DFT results

At the BLYP level, rhombohedral Ru-Ir-Co compound Ru2Ir2Co (R3m, no. 160) (+1.5% uniaxial strain along [0001]) shows a magnetic moment of 0.28 μB/atom.
At the DFT-PBEsol level, rhombohedral Fe4O3S3 (R32, no. 155) (remark: not the ground state) shows a magnetic moment of 0.97 μB/atom.
According to DFT-PBE, A-site-ordered perovskite calcium copper titanium oxide has a magnetic moment of 0.15 μB/atom.
At the LDA+U level, monoclinic TaTiV2O8 (tantalum titanium vanadium oxide) (Cm, no. 8) shows a magnetic moment of 0.25 μB/atom.
At the DFT-PBEsol level, monoclinic Fe-Co-Pt compound Fe2CoPt (P2/m, no. 10) (on the lattice of Fe2CoNi) shows a magnetic moment of 1.76 μB/atom.
At the DFT-PBE level, FeBC (P63mc) shows a magnetic moment of 0.89 μB/atom.
According to revPBE, tetragonal Mn-Zn compound Mn3Zn (I4/mmm, no. 139) has a magnetic moment of 0.62 μB/atom.
According to DFT-PBE, orthorhombic K2NaNiAs2 (potassium sodium nickel arsenide) (Ibam, no. 72) has a magnetic moment of 0.00 μB/atom.
At the DFT-PBEsol level, rhombohedral BiMnO3 (bismuth manganese trioxide) (R3m, no. 160) shows a magnetic moment of 0.80 μB/atom. As measured, BiMnO3 (monoclinic distorted perovskite, C2/c) has a saturation moment per atom of 0.72 μB (ceramic, 5 K, magnetometry).
At the PBE+U level, tetragonal EuCu8Si4 (europium copper silicide) (I4/m, no. 87) shows a magnetic moment of 0.54 μB/atom.
According to DFT (r2SCAN), orthorhombic Na2Fe2Ge2O7 (Ama2, no. 40) has a magnetic moment of 0.00 μB/atom.
According to DFT-PBE, Li2Cr3SeO8 (R-3m) has a magnetic moment of 0.57 μB/atom.
According to RPBE, O3-NaVS2 (R-3m, no. 166) (remark: not the ground state) has a magnetic moment of 0.50 μB/atom.
At the PBE+U level, monoclinic Co2NiP2O8 (P2_1/c, no. 14) shows a magnetic moment of 0.00 μB/atom.
At the r2SCAN+rVV10 level, hexagonal MoVSe4 (molybdenum vanadium selenide) (P-6m2, no. 187) shows a magnetic moment of 0.17 μB/atom.
According to DFT-PBEsol, a two-dimensional structure of CuSn3O4 (copper tin oxide) (+1.5% uniaxial strain in its plane, at right angles to a shortest lattice vector) (remark: doubtful) has a magnetic moment of 0.06 μB/atom.
At the PBE+U level, orthorhombic Pb2NiF6 (lead nickel fluoride) (Cmce, no. 64) shows a magnetic moment of 0.22 μB/atom.
According to DFT-PBEsol, cubic Fe-Co compound Fe5Co3 (Im-3m, no. 229) (+0.8% biaxial strain in the (001) plane) has a magnetic moment of 2.28 μB/atom.
At the hybrid DFT (HSE06) level, cubic FeCr2S4 (iron thiochromite) (Fd-3m, no. 227) (+2.4% uniaxial strain along [110], other dimensions held) shows a magnetic moment of 0.29 μB/atom. In experiments on unstrained FeCr2S4 (spinel, Fd-3m), the saturation moment per atom is 0.214 μB.
According to DFT-PBE, a two-dimensional structure of MnPS3 (manganese thiophosphate) (on the lattice of MnPSe3) has a magnetic moment of 1.00 μB/atom.
At the SCAN level, orthorhombic Co-Fe-Pt-Ni compound CoFePt2Ni4 (Pmmm, no. 47) shows a magnetic moment of 1.17 μB/atom.
According to DFT-PBEsol, V3GeS4O (P-6m2) has a magnetic moment of 0.72 μB/atom.
At the WC level, hexagonal Rh-Co compound RhCo (P6_3/mmc, no. 194) shows a magnetic moment of 1.13 μB/atom.
According to DFT-PBEsol, tetragonal BaMnSb2 (barium manganese antimonide) (I4/mmm, no. 139) (-2.4% biaxial strain in the (100) plane) has a magnetic moment of 0.00 μB/atom.